Computed values

| crystal | symmetry | system | theory | remark | highest phonon wavenumber at q = 0 (without LO–TO splitting) [cm-1] | observed |
|---|---|---|---|---|---|---|
| ThNi2Ge2 | I4/mmm, tetragonal | +1.5% biaxial strain in the (001) plane, other dimensions held | SevenNet-l3i5 (machine-learned potential) | without LO-TO splitting | 215 | - |
| ZrTe2 (zirconium ditelluride) | - | two-dimensional crystal, on the lattice of TiTe2 | MACE-MPA-0 (machine-learned potential) | without LO-TO splitting | 219 | - |
| defect chalcopyrite cadmium gallium telluride | - | - | GGA-PBE | without LO-TO splitting | 202 | highest zone-centre phonon = 234 cm⁻¹ (Raman scattering) |
| HgMnSi | F-43m, cubic | on the lattice of AuMnSi | r2SCAN meta-GGA | without LO-TO splitting | 252 | - |
| Pt2NBr | P-4m2, tetragonal | - | PET-OMAD-S (machine-learned potential) | without LO-TO splitting | 717 | - |
| half-Heusler TaFeSb | F-43m | - | GGA-PBE | without LO-TO splitting | 265 | - |
| ordered HgS0.5Se0.5 | P3m1, trigonal | - | r2SCAN meta-GGA | without LO-TO splitting | 240 | - |
| ordered Sn0.25Si0.75O2 | R3m, rhombohedral | - | MACE-MPA-0 (machine-learned potential) | without LO-TO splitting | 1196 | - |
| NaAu2Cu2P4 | P-3m1, trigonal | - | PET-OMat-S (machine-learned potential) | without LO-TO splitting | 506 | - |
| HfSnS4 | P2/m, monoclinic | - | PET-MAD-S 1.6+D3(BJ) (machine-learned potential) | without LO-TO splitting | 339 | - |
| rutile MgF2 | P42/mnm | - | GGA-PBEsol | without LO-TO splitting | 500 | highest zone-centre phonon = 515 cm⁻¹ (polarized Raman scattering at room temperature) |
| NaGaS2 | P-6m2, hexagonal | on the lattice of InGaS2 | PBE+D3(BJ) | without LO-TO splitting | 310 | - |